Calculated properties

- Al3N2As (space group I-4m2), +0.75% biaxial strain parallel to (001): HSE06 calculated smallest direct gap 0.948 eV
- CaTiP2O8 (space group C2/m): GLLB-SC calculated band gap 4.56 eV
- IrCo2NiSi4 (space group Pmmm): PBEsol density of states within about 0.2 eV of the Fermi level 0.518 states/eV per atom
- LiYbTe2 (space group R-3m): PBEsol density 6.763 g/cm³, mean distance to the nearest neighbour 2.982 Å, lattice constant a 4.222 Å, lattice constant c 20.77 Å, mean distance from the Te site to its 6 nearest neighbours 2.989 Å
- cubic BaFeO3 (space group Pm-3m), -1.2% strain applied along the [001] axis: TM volume 12.0 Å³ per atom [lab value: unstrained BaFeO3 (R3m): volume = 13.08 Å³/atom (293 K, diffraction)]
- Cd4HgZnS6 (space group P3m1): PET-OMAD-S (machine-learned potential) bulk modulus 61 GPa
- Ba2ZnS3 (space group Pnma), +1.6% equibiaxial strain in (001), other strain components zero: optB88-vdW hole mass (harmonic mean over directions) 0.705 m_e
- Rh3Co (space group Pm-3m), +1.5% strain applied along the [110] axis: OFR2 density of states within about 0.2 eV of the Fermi level 1.323 states/eV per atom, mean Fermi velocity 3.626 10⁵ m/s, spin polarisation near the Fermi level -11.97 %, largest spin moment on one atom 1.939 μB, energy relative to the unstrained cell 3.046 meV/atom, uniaxial stress, positive in tension 5.274 GPa
- Cu3HgTe4 (space group P-43m): SevenNet-l3i5 (machine-learned potential) volume 24.8 Å³ per atom
- AlOBr (space group Pmmn): PET-OMAD-S+D3(BJ) (machine-learned potential) shear modulus (Hill average) 41.63 GPa, Young's modulus (Hill average) 101.6 GPa, Poisson's ratio (Hill average) 0.221
- ZrTaReMoS8 (space group Pmm2): r²SCAN+D3(BJ) (remark: doubtful) density of states within about 0.4 eV of the Fermi level 0.342 states/eV per atom
- AgAl4 (space group R-3m): TASK density of states within about 0.2 eV of the Fermi level 0.247 states/eV per atom
- MgZr2Pt9 (space group P4/mmm), +1% biaxial strain parallel to (110): r²SCAN strain normal to the (110) plane -0.798 %
- Nb3TiB2Sn2 (space group P3m1): PET-OMAD-S (machine-learned potential) shear modulus (Hill average) 76.26 GPa, Young's modulus (Hill average) 192.6 GPa, elastic constant C11 219.7 GPa, elastic constant C12 87.57 GPa, elastic constant C13 96.06 GPa, elastic constant C33 217.1 GPa
- RhCu4Al7 (space group Cmm2), at 16 gigapascals: PBEsol volume 12.8 Å³ per atom
- Hf4VSSe9 (space group P3m1): vdW-DF2 net moment 0.07 μB per atom
- Ca5Mg (space group C2/m): r²SCAN+SOC density of states within about 0.2 eV of the Fermi level 0.999 states/eV per atom
- BaPb6 (space group Cmcm): PBEsol density of states within about 0.4 eV of the Fermi level 0.489 states/eV per atom
- Mg3Au2Zn (space group Cmmm), -2% strain applied along the [010] axis: r²SCAN lattice constant a 4.464 Å, lattice constant b 13.24 Å, lattice constant c 3.489 Å, density 8.571 g/cm³, mean distance to the nearest neighbour 2.797 Å, shortest distance from Au to its first shell of neighbours 2.761 Å
- CN2OSe2 (space group P2_12_12_1), at 2 gigapascals: r²SCAN+D3(BJ) longest distance from C to its first shell of neighbours 1.165 Å, change in volume -10.94 %
- CaGeS2 (space group Fd-3m): r²SCAN volume 21.8 Å³ per atom
- Pt3Pd2Cu (space group P-3m1): r²SCAN lattice constant a 2.743 Å, lattice constant c 13.48 Å, density 16.29 g/cm³, mean distance to the nearest neighbour 2.687 Å, shortest distance from Pd to its first shell of neighbours 2.743 Å, longest distance from Pd to its first shell of neighbours 2.819 Å
- RhSbS (space group Pmn2_1), in the unit cell of RhAsS: HSE06 calculated smallest direct gap 1.403 eV
- ilmenite LiNbO3: PBEsol+DMFT largest lasting moment of a d shell in the paramagnet 0.049 μB, largest instantaneous moment of a d shell 1.365 μB
- CdHgZn6Te8 (space group Cm): r²SCAN volume 30.2 Å³ per atom
- ZrNbFe2Ir2Ga2 (space group P-4m2): PBEsol density 11.90 g/cm³, mean distance to the nearest neighbour 2.627 Å, lattice constant a 4.222 Å, lattice constant c 6.413 Å, mean distance from the Nb site to its 8 nearest neighbours 2.613 Å
- TlNa4Cl5 (space group Immm): PBEsol (remark: without LO-TO splitting) top optical phonon 221 cm⁻¹
- Ta2Se3 (space group P21/m), +1.5% biaxial strain in the (001) plane: HSE06 volume 20.4 Å³ per atom
- SrNiPdAlSi (space group Pma2): MACE-MPA-0 (machine-learned potential) (remark: without LO-TO splitting) top optical phonon 276 cm⁻¹
- Al4Si3GeO14 (space group R-3m), in the unit cell of Sc4Si3GeO14: mBJ calculated band gap 4.01 eV
- AgTi4 (space group R-3m): PBEsol (remark: without LO-TO splitting) top optical phonon 249 cm⁻¹
- BaPbSnO4 (space group Cmc2_1): GAM hole mass (harmonic mean over directions) 1.536 m_e